ordered Mg$_{0.5}$Cd$_{0.5}$S in R3m, +2% (0001) biaxial strain, out-of-plane dimension fixed by HSE06@PBE -> calculated smallest direct gap 2.784 eV
MgZnSn$_{2}$O$_{6}$ in R3, biaxial ε$_{∥}$ = -0.75%, (0001) plane by PBE0@PBE -> calculated smallest direct gap 4.728 eV
HfNiSi in F-43m, -0.75% biaxial strain in the (001) plane by PW91 -> calculated smallest direct gap 1.137 eV
SrPbTi$_{2}$O$_{6}$ in P4/mmm, P = 12 GPa by LAK -> calculated smallest direct gap 2.728 eV
GaAl2P2As in Imm2 by HSE06@PBE -> calculated smallest direct gap 2.393 eV
CdBr2, sheet, -0.75% biaxial strain in its plane by DFT (LDA) -> calculated smallest direct gap 3.018 eV
HfSiC$_{2}$ in P6$_{3}$mc, biaxial ε$_{∥}$ = +0.8%, (0001) plane by mBJ -> calculated smallest direct gap 1.918 eV
NaScO$_{2}$ in I4$_{1}$/amd by DFT-PBEsol -> calculated smallest direct gap 3.471 eV
InGaO$_{3}$ in I4/mcm by DFT-r2SCAN -> calculated smallest direct gap 0.988 eV [experiment: InGaO3 (β-Ga2O3 type, C2/m): band gap 3.3 eV (approximate)]
TiO$_{2}$ in Pca2$_{1}$, P = 6 GPa by DFT-HSE06 -> calculated smallest direct gap 4.331 eV [experiment: TiO2 (anatase, I41/amd) at ambient pressure: smallest direct gap 3.98 eV (experiment quoted from earlier work)]
ordered In$_{0.5}$Al$_{1.5}$O$_{3}$ in Cm by HSE06@PBE -> calculated smallest direct gap 5.296 eV
Mg$_{2}$TaSb$_{3}$O$_{12}$ in Cmm2 by HSE06@PBE -> calculated smallest direct gap 3.817 eV
wurtzite CdTe in P63mc by GW (G₀W₀@PBE) -> calculated smallest direct gap 1.580 eV [experiment: CdTe (P63mc): band gap 1.47 eV (film, UV-Vis absorption)]
SiO$_{2}$ in I4$_{1}$/amd by PBE0 -> calculated smallest direct gap 9.671 eV [experiment: SiO2 (P42/mnm): optical gap 8.75 eV (single crystal, 290 K, optical absorption threshold)]
ordered Si$_{0.625}$Ge$_{0.375}$ in P-43m, uniaxially strained by -0.75% along [110] by DFT-PBEsol -> calculated smallest direct gap 0.312 eV
ordered Cd$_{0.75}$Zn$_{0.25}$Se in P2$_{1}$, +1.5% axial strain along [001] at fixed cross-section by DFT-PBEsol -> calculated smallest direct gap 0.625 eV